Compound & Symmetry & Case & lab value & Functional & Result \\
\hline
Mo$_2$MnO$_8$ & P-1 & - & - & r2SCAN+U+rVV10 & nearest-neighbour bond length d(Mo–O) 1.67 Å; nearest-neighbour bond length d(Mn–O) 1.88 Å \\
Au$_3$MgSc$_2$ & P-3m1 & - & - & DFT-r2SCAN & scandium 3d density of states at the Fermi energy per eV per scandium atom 0.88; gold 5d density of states at the Fermi energy per eV per gold atom 0.082 \\
ZnNaAs & P4/nmm & - & - & r2SCAN+SOC & spin-splitting energy ΔE (VB) 0.00 meV; α (VB spin splitting) 0.00 eV Å; spin splitting Δ$_{CB}$ 0.00 meV; SOC-induced spin-splitting parameter α (conduction band) 0.00 eV Å \\
SnCuSm & P6$_3$mc & - & - & DFT-r2SCAN & L* 78; a* (CIELAB colour) 0.00; CIELAB b* 8; chroma (C*$_{ab}$) 8 \\
Ag$_2$Ba$_4$N & I4/mmm & - & - & DFT-r2SCAN & imaginary part of the interband dielectric function at 3 eV 7.1; imaginary part of the interband dielectric function at 5 eV 3.3 \\
Rb3LiU3S8 & R-3m & - & - & r2SCAN+rVV10 & μ$_{0M}$ 0.16 T \\
Rh$_2$Y$_3$Ge$_4$ & C2/m & - & - & DFT-r2SCAN & K$_0$ 107 GPa \\
TaUCsO$_6$ & Imma & - & - & DFT-r2SCAN & calculated minimum direct energy gap 2.05 eV; calculated E$_g$^SOC 1.71 eV \\
Fe4Al3Ge & P4/mmm & - & - & DFT-r2SCAN & germanium electric field gradient (V$_{zz}$) -1.05 ×10²¹ V/m²; η of the EFG at Ge 0.84; magnitude of e²qQ/h at the Ge site 4.97 MHz; highest ν$_{NQR}$(Ge) 0.779 MHz \\
YTlFr$_2$Br$_6$ & Fm-3m & - & - & r2SCAN+rVV10 & density-of-states mass of conduction electrons 2.0 m0; effective density of states in the conduction band at 300 K 7.2e+19 cm⁻³; energy difference between the first and second conduction bands 0.17 eV; hole effective mass 0.65 m0; effective hole mass for density of states calculations 1.5 m0; valence band effective density of states N$_v$ at 300 K 4.7e+19 cm⁻³ \\
MnZnS$_2$ & P3m1 & - & - & DFT-r2SCAN & calculated bandgap 2.39 eV \\
U$_3$HgRb$_2$Se$_8$ & P1 & - & - & r2SCAN+rVV10 & mean atomic volume 34.6 Å³ per atom \\
Sn$_4$Sc$_5$ & P6$_3$/mcm & - & - & DFT-r2SCAN & average Bader charge of Sc 1.39 e; average Bader charge of Sn -1.73 e \\
Mn$_2$UGe$_2$ & I4/mmm & - & volume = 17.12 Å³/atom (diffraction) & DFT-r2SCAN & mean atomic volume 18.2 Å³ per atom \\
V$_4$Ba$_{12}$O$_{19}$ & C2/m & - & - & r2SCAN+U & vanadium electric field gradient (V$_{zz}$) 3.63 ×10²¹ V/m²; η of the EFG at V 0.08; magnitude of e²qQ/h at the V site 4.56 MHz; highest ν$_{NQR}$(V) 0.976 MHz \\
CeLi$_2$RbI$_6$ & R3 & - & - & r2SCAN+U & enthalpy of formation -1.56 eV per atom \\
LaIrSn2 & Cmcm & - & - & DFT-r2SCAN & reflectance at 450 nm 45 %; reflectance at 550 nm 47 %; reflectance at 633 nm 51 %; reflectance at 650 nm 51 % \\
Bi$_{12}$SnIr$_4$ & Im-3 & 193Ir Mössbauer spectrum & - & r2SCAN+rVV10 & Ir isomer shift δ (vs. Ir metal) -0.71 mm/s \\
Nb$_2$TaHf & P4/mmm & - & - & DFT-r2SCAN & dip position in the reflection spectrum 510 nm; reflectivity at the dip 42 % \\
Sn$_3$PdCa & I4mm & - & - & DFT-r2SCAN & imaginary part of the interband dielectric function at 3 eV 14; imaginary part of the interband dielectric function at 5 eV 6.0 \\
C$_{10}$H$_6$AgNO$_2$ & C2/c & - & - & r2SCAN+rVV10 & C$_{44}$ 8.1 GPa; C$_{55}$ 17.7 GPa; C$_{66}$ 14.5 GPa; C$_{15}$ -20.7 GPa; C$_{25}$ -5.3 GPa; C$_{35}$ -9.5 GPa \\
IrPdZnSn & I-4m2 & - & - & DFT-r2SCAN & mean atomic volume 15.6 Å³ per atom \\
MnCrWNb & F-43m & - & - & DFT-r2SCAN & K$_0$ 264 GPa \\
ordered BaTe$_{0.75}$S$_{0.25}$ & P2/c & - & - & DFT-HSE06 & calculated minimum direct energy gap 2.32 eV; calculated E$_g$^SOC 2.07 eV; calculated direct band gap with SOC 2.07 eV \\
GaAg & Pmmn & - & - & DFT-r2SCAN & reflectance at 450 nm 75 %; reflectance at 550 nm 74 %; reflectance at 633 nm 77 %; reflectance at 650 nm 78 % \\
Cr$_2$BaAsO$_{10}$ & P-1 & - & - & DFT-r2SCAN & barium electric field gradient (V$_{zz}$) 5.39 ×10²¹ V/m²; η of the EFG at Ba 0.59; magnitude of e²qQ/h at the Ba site 30.8 MHz; highest ν$_{NQR}$(Ba) 16.2 MHz; arsenic electric field gradient (V$_{zz}$) -13.2 ×10²¹ V/m²; η of the EFG at As 0.57 \\
Ga$_2$Ni$_2$YLa & P-3m1 & - & - & DFT-r2SCAN & reflectance at 450 nm 48 %; reflectance at 550 nm 51 %; reflectance at 633 nm 59 %; reflectance at 650 nm 59 % \\
ScPdPtIn & F-43m & - & - & DFT-r2SCAN & real dielectric function ε$_1$(633 nm) -6.1; ε$_2$ at 633 nm 7.2 \\
AuGeSi & Pmm2 & - & - & DFT-r2SCAN & density of states at the Fermi level 0.17 per eV per atom \\
Co$_3$Si$_2$ & P-3m1 & - & - & DFT-r2SCAN & mean atomic volume 11.2 Å³ per atom \\
AuMg$_3$Ba & Pm-3m & - & - & DFT-r2SCAN & barium 5d density of states at the Fermi energy per eV per barium atom 0.58; gold 5d density of states at the Fermi energy per eV per gold atom 0.029 \\
Sr$_3$AsBrCl$_2$ & P4/mmm & - & - & r2SCAN+rVV10 & enthalpy of formation -2.29 eV per atom \\